Simulation summary

Compound & Symmetry & Functional & Bulk modulus [GPa] & observed \\
\hline
WSnSe₄ & P6̄m2, hexagonal & rev-vdW-DF2 & 38 & - \\
bcc molybdenum & - & DFT-r2SCAN & 273 & bulk modulus = 260.8 GPa (body-centred cubic, ultrasonic) \\
Ta₂NbC₃ & Immm, orthorhombic & SevenNet-0 (machine-learned potential) & 307 & - \\
CsHfBr₃ & P6₃/mmc, hexagonal & SevenNet-l3i5 (machine-learned potential) & 9 & - \\
LaGaAl2Sb4 & Cm & PET-MAD-S 1.6 (machine-learned potential) & 43 & - \\
Cu₂CaSnSe₄ & I4̄2m, tetragonal & MACE-MPA-0 (machine-learned potential) & 47 & - \\
B2 TiCu & Pm-3m & DFT-r2SCAN & 140 & - \\
Cd₅Zn₅S₂Se₈ & Cm, monoclinic & PET-MAD-S 1.6 (machine-learned potential) & 56 & - \\
AgCu3Co2Sn2 & Amm2 & MACE-MPA-0 (machine-learned potential) & 111 & - \\
In₅NP₂As₂ & R3m, rhombohedral & PET-MAD-S 1.6 (machine-learned potential) & 67 & - \\
AuInSe₂ & P3m1, trigonal & DFT-PBE & 32 & - \\
ZrV3Si4 & Pm & PET-OMat-S (machine-learned potential) & 159 & - \\